## Ba₂ZrTiO₆ [Fm-3m, #225]
rigid-ion Morse (force field) results
mixing energy relative to BaTiO₃ and BaZrO₃ in the Pm-3m structure: -9.633 meV per atom

## rock-salt titanium nitride [Fm-3m, #225], (110) slab, 4.5 Å film
GGA-PBE results
work function φ: 3.20 eV
measured: TiN (Fm-3m): work function 3.74 eV (approximate value)

## Ni₄As₃Se₅ [R3, #146], Pd dopant on a Ni site (next to 3 As and 3 Se), 1 in 8
GGA-PBEsol results
unit-cell parameter a: 8.240 Å
unit-cell edge length c: 10.13 Å
⟨d⟩ from the doped site to its 6 NNs: 2.504 Å
lattice volume change on a per-atom basis: 2.008 %

## In₂Al₃As₅ [Cm, #8], neutral vacant In site (site 2 of 2), 30-atom cell
GGA-PBEsol results
computed maximum gap around the Fermi energy: 0.320 eV
computed energy gap between occupied and unoccupied states: 0.000 eV

## chalcopyrite copper gallium diselenide, (110) slab, 5.9 Å film
GGA-PBEsol results
E_vac − E_CBM: 4.76 eV
measured: CuGaSe2 (I-42d): electron affinity 4 eV

## InGaNAs, film, in (11-20) orientation,, about 8 Å thick (on the ordered crystal's own axes), with Sb for the outermost As
PBE+D3(BJ) results
computed Eg (direct): 0.429 eV

## GeSb2SeTe3 [R3m]
LDA results
remark: doubtful: the gap is so narrow that the bands may be inverted
hole effective mass (harmonic mean over directions): 0.077 m_e

## arsenic selenide [C2/m, #12], isolated sheet, 4 layers
PBE+D3(BJ) results
average nearest-neighbor distance ⟨dNN⟩: 2.531 Å
distance between the outermost atomic planes: 25.63 Å
average spacing between adjacent layers: 6.606 Å

## In₃GaSe₃S [P3m1, #156], Pb dopant on an In site (site 1 of 3), under +3% of biaxial strain in the (0001) plane (on the ordered crystal's own axes), 1 in 12
PBE+D3(BJ) results
unit-cell parameter a: 4.036 Å
unit-cell edge length c: 16.23 Å
⟨d⟩ from the doped site to its 4 NNs: 2.859 Å
lattice volume change on a per-atom basis: 0.856 %

## NaLi₂C₃ [Imm2, #44]
GGA-PBEsol results
CBM effective mass: 0.83 m_e

## delta-Al₃Ni₂, (10-10) slab, 3.5 Å film
GGA-PBE results
average nearest-neighbor distance ⟨dNN⟩: 2.398 Å
vertical distance between the film's topmost and bottommost nuclei: 2.264 Å
smallest interatomic separation: 2.395 Å

## Mn₂PtNi [Pmmm, #47], (110) slab, 8.3 Å film
LDA results
remark: doubtful
work function φ: 5.61 eV

## CdPb [P-6m2, #187], (11-20) slab, 5.1 Å film
GGA-PBEsol results
surface energy σ: 0.41 J/m^2

## Na3OCl [Pm-3m]
HSE results
computed maximum gap around the Fermi energy: 3.614 eV
computed energy gap between occupied and unoccupied states: 3.614 eV

## lutetia [R-3c, #167]
LDA results
remark: doubtful
atomic volume: 12.8 Å³ per atom
measured: Lu2O3 (I213): volume 13.94 Å³/atom (diffraction)

## Bi3SbSe3Te3, sheet
GGA-PBEsol results
unit-cell parameter a: 4.200 Å
cell parameter along the b axis: 7.288 Å
distance between the outermost atomic planes: 7.440 Å